WReB8 (tungsten rhenium boride) (P-6m2) | r2SCAN | 58.4 nm reflectivity calculated with time-dependent DFT: 47.1 % | 30.4 nm reflectivity calculated with time-dependent DFT: 0.86 % | attenuation length at a wavelength of 58.4 nm from time-dependent DFT: 6.1 nm | attenuation length at a wavelength of 30.4 nm from time-dependent DFT: 37.2 nm
Pt3P3S3Cl (Cc) | r2SCAN | total magnetic moment per atom: 0.0 μB per atom
Cu5S2Cl3 (C2) | PBEsol | bulk modulus: 65 GPa
YGeTaO6 (P312) | r2SCAN | total magnetic moment per atom: 0.0 μB per atom
Lu2O3 (C2/c) | HSE06 | atomic volume: 14 Å3/atom; vs lab value: Lu2O3 (I213): volume 13.94 Å³/atom (diffraction)
SnGe5Si4 (I-4) | HSE06 | calculated band gap: 1.1 eV
Rb2Mn3S4 (rubidium manganese sulfide) (Ibam), temperature: 300 | HSE06 (remark: without scattering by spins) | phonon thermal conductivity in the direction of highest conductivity at 300 K from HSE06 Boltzmann transport calculations: 1.55 W m-1 K-1 | mean phonon thermal conductivity κ_ph at 300 K for isotopically pure material (Boltzmann transport, HSE06): 1.14 W m-1 K-1 | κ_L along a at 300 K (HSE06, BTE): 1.55 W m-1 K-1 | κ_lat along the b axis at 300 K from the phonon Boltzmann equation in HSE06: 1.18 W m-1 K-1 | HSE06 lattice thermal conductivity κ_lat in the c direction at 300 K from the phonon Boltzmann equation: 0.67 W m-1 K-1
Ba3Pd2 (P-3m1) | r2SCAN | bulk modulus: 16 GPa
intermetallic Sc3FeCo8Al4 (I4/mmm) | PBEsol | shear elastic modulus: 89 GPa | Young's modulus (Y): 228 GPa
NiGe2 (nickel germanide) (Fm-3m), spin-orbit: if heavy | linear response in r²SCAN | electron-phonon interaction constant λ: 0.40
Cs4Te3S3 (P21/m), (201) surface | r²SCAN+rVV10 | surface energy: 0.2 J m-2
CaNd3Te4 (calcium neodymium telluride) (I4/mmm) | r2SCAN | E_f: -1.7 eV/atom
V4NiB4 (vanadium nickel boride) (C2/m), (201) slab, NM calculation | r2SCAN | surface energy: 3.8 J m-2
CrGeRuO6 (P4_2nm) | r²SCAN+U | shear elastic modulus: 110 GPa | Young's modulus (Y): 285 GPa
YTa2NbO6 (yttrium tantalum niobium oxide) (Ama2) | r2SCAN | density: 8.35 g/cm^3 | decomposition energy (negative if stable): 38 meV per atom | cohesive energy of the solid: 7.33 eV/atom
Sn3SeS2 (Pnma), temperature: 900, bands: hse06, carriers: electrons, doping: 19 | derived from AMSET without the carriers' screening of phonons (r²SCAN's bands fitted to HSE06's, with spin-orbit coupling), and from the phonons' Boltzmann equation (r²SCAN+rVV10) | maximum n-type thermoelectric figure of merit at 900 K (κ_L scaled from 300 K): 0.86